First-principles data

[r2SCAN] MnP-type nickel germanide, (100) facet, 10.6 Å film: work function Φ = 4.8 eV
[r²SCAN+SOC] Ta₂BP, (112̄0)-cut slab, about 8 Å thick (on the ordered crystal's own axes), with C for the outermost B: work function Φ = 4.2 eV
[r2SCAN] TiClF in P6₃/mmc, (112̄0) facet, 4.0 Å film (remark: doubtful): work function Φ = 4.0 eV
[LDA] ordered Sc₀.₆In₀.₄N in C2/m, (100) facet, 13.8 Å film: work function Φ = 5.4 eV
[r2SCAN] C11b Hf₂Cu, (001) facet, 11.0 Å film: work function Φ = 3.9 eV
[PBEsol] CoAl₃ in P4/mmm, (110) facet, 9.7 Å film: work function Φ = 4.5 eV
[PBEsol] half-Heusler niobium iron antimonide, (110) facet, 6.2 Å film: work function Φ = 4.2 eV
[r2SCAN] WCr₂Si₆ in C222, (001) facet, 6.4 Å film (remark: doubtful): work function Φ = 4.3 eV
[PBE] vanadium mononitride in P6₃/mmc, (112̄0) facet, 4.1 Å film: work function Φ = 3.9 eV [measured: VN (Fm-3m): work function = 3.56 eV]
[rev-vdW-DF2] AuGa, (001) film, about 9 Å thick: work function Φ = 4.5 eV
[r2SCAN] zirconium monochloride, S-for-Cl substitution in a sheet, 25% S (remark: doubtful): work function Φ = 5.5 eV
[PBEsol] ZrTiN in Pmn21, (100) surface, 7.8 Å film: work function Φ = 3.1 eV
[PBEsol] SbNbS4, sheet: work function Φ = 5.7 eV
[PW91] ordered Ta₀.₅Nb₀.₅C in P6̄m2, (112̄0) facet, 7.8 Å film: work function Φ = 4.2 eV
[PBEsol] CoPt, (001)-cut slab, about 9 Å thick ({10-10} on the underlying hexagonal axes): work function Φ = 5.4 eV
[PBE] Ti3Nb in I4/mmm, (100) surface, 4.0 Å film: work function Φ = 4.1 eV
[r2SCAN] C49 titanium disilicide, (100) facet, 5.3 Å film: work function Φ = 4.3 eV [measured: TiSi2 (Fddd): work function = 4.1 eV]
[PBE] NiZnAl2 in P21/m, (100) surface, 18.6 Å film: work function Φ = 4.1 eV
[r2SCAN] Cr in Im-3m, (111) surface, 5.7 Å film (remark: doubtful): work function Φ = 4.1 eV [measured: Cr (Im-3m): work function = 4.45 eV (approximate, photoelectric threshold)]
[PBEsol] alpha-MoSi2 in I4/mmm, (001) surface, 3.9 Å film: work function Φ = 4.4 eV [measured: MoSi2 (I4/mmm): work function = 4.5 eV]
[AM05] ScNbC₂ in R3̄m, (101̄0) facet, 5.5 Å film: work function Φ = 3.6 eV
[PBEsol] Ta₂HfSi₆ in C222, (001) facet, 19.9 Å film: work function Φ = 4.2 eV
[PBEsol] ferrous selenide in P4/nmm, ultrathin sheet, 2 layers (remark: doubtful): work function Φ = 4.4 eV [measured: FeSe (P4/nmm): work function = 5.05 eV (on the (001) face, by laser photoemission, on a cleaved crystal)]
[PBEsol] ordered Sc₀.₅In₀.₂₅Ga₀.₂₅N in P4/mmm, (110) facet, 6.7 Å film: work function Φ = 4.2 eV